CsTl2NbTe4 [I-42m, #121] | r²SCAN+D3(BJ) | calculated Eg^dir: 1.726 eV
SrSn2Te3 [Immm], (010) surface, 9.6 Å film | HSEsol | calculated Eg^dir: 1.245 eV
Rb2PdH4 [P42/mnm, #136], (100) surface plane, 11.6 Å film | HISS | calculated Eg^dir: 4.576 eV
MgBe2P2 [P-3m1], (11-20) surface, 7.3 Å film | DFT (PBEsol) | calculated Eg^dir: 1.367 eV
barium nickelate [P63mc, #186], (11-20) surface plane, 11.2 Å film | DFT (PBEsol) | calculated Eg^dir: 0.681 eV
GaAl4As2Sb3 [Cm], (010) surface, 8.4 Å film | r²SCAN+rVV10 | calculated Eg^dir: 1.176 eV
KAuBr3 [C2/m], (100) surface, 10.8 Å film | HISS | calculated Eg^dir: 1.551 eV
beryllium oxide [P63/m, #176], (0001) surface plane, 5.5 Å film | hybrid DFT (HSE06) | calculated Eg^dir: 7.498 eV; vs expt.: bulk BeO (wurtzite, P63mc): band gap = 10.6 eV
SrZnOTe [P63mc], (11-20) surface, 10.4 Å film | N12 | calculated Eg^dir: 2.285 eV
Ba2CaF6 [Immm] | hybrid DFT (HSE06) | calculated Eg^dir: 8.698 eV
scandium oxybromide [Pmmn, #59], two-dimensional structure, 3 layers | HSE06+D3(BJ) | calculated Eg^dir: 4.915 eV | harmonic average of the effective mass of holes over crystal directions: 1.050 m₀
SrBe2PAs [I4mm], (100) surface, 7.4 Å film | HSE03 (remark: doubtful: the cells may differ in a second way, such as a distortion that only some of them made, so their differences needn't come from the stated change) | calculated Eg^dir: 1.293 eV
cubic CaZrF6 [Fm-3m], (001) surface, 8.5 Å film | HISS | calculated Eg^dir: 10.27 eV
CdInPSe, (11-20) slab, about 8 Å thick (on the ordered crystal's own axes), with Sb for the outermost P | HISS | calculated Eg^dir: 2.267 eV
lithium peroxide [P-6m2, #187], (11-20) surface plane, 6.2 Å film | DFT (r2SCAN) | calculated Eg^dir: 2.882 eV; vs expt.: bulk LiO (P63/mmc): optical gap = 3.0 eV (powder, 295 K, UV/Vis diffuse reflectance)
MgCd3Zn2S6 [P31m, #157] | vdW-DF-cx | calculated Eg^dir: 1.746 eV
Ca2MoN3 [P-1], (001) surface, 11.8 Å film | DFT (PBEsol) | calculated Eg^dir: 1.329 eV
SrAuSbTe3 [P21/m], (010) surface, 11.0 Å film | hybrid DFT (HSE06) | calculated Eg^dir: 1.299 eV
Si7C [I-42m], (100) surface, 5.2 Å film | hybrid DFT (HSE06) | calculated Eg^dir: 0.581 eV
SrMg2P2O8 [P-3, #147], (10-11) surface plane, 7.8 Å film | hybrid DFT (HSE06) | calculated Eg^dir: 6.001 eV
Mo3Re2S10 [Cm, #8] | HSE06+D3(BJ) (remark: doubtful) | calculated Eg^dir: 0.661 eV
barium copper sulfur fluoride, (100) slab, about 8 Å thick, with Cl for the outermost F | N12-SX | calculated Eg^dir: 2.832 eV
ZnO [R3m], (11-20) surface, 9.7 Å film | hybrid DFT (HSE06) | calculated Eg^dir: 2.831 eV; vs expt.: bulk ZnO (wurtzite, P63mc): band gap = 3.2 eV
ScBiSb2Se6 [Cm, #8], two-dimensional structure, 1 layer | SG4 | calculated Eg^dir: 1.350 eV
Ra2SrPo3 [P-3m1, #164], (10-10) surface plane, 17.4 Å film | HISS | calculated Eg^dir: 1.592 eV
Sc3NO3 [P21/m, #11], (010) surface plane, 6.3 Å film | HSE12 | calculated Eg^dir: 4.363 eV
ordered Mg0.4Cd0.4Hg0.2S [Cm, #8] | HISS | calculated Eg^dir: 2.768 eV | harmonic average of the effective mass of holes over crystal directions: 0.559 m₀
SrAu2SnS4 [I222, #23], (100) surface plane, 6.5 Å film | vdW-DF2 | calculated Eg^dir: 2.045 eV
indium(III) sulfide [Cmc21, #36] | HSE06+D3 | calculated Eg^dir: 2.490 eV; vs expt.: In2S3 (β, tetragonal, spinel type, I41/amd): smallest direct gap = 2.03 eV
RbO4I [I41/a] | hybrid DFT (HSE06) (remark: doubtful: two programs disagree under PBEsol) | calculated Eg^dir: 4.741 eV
K2CaSn2S4 [C2/m, #12], (010) surface plane, 8.1 Å film | N12-SX | calculated Eg^dir: 2.023 eV
Rb2ZrCl2I4 [C2/m, #12], (001) surface plane, 12.8 Å film | sX-LDA | calculated Eg^dir: 2.627 eV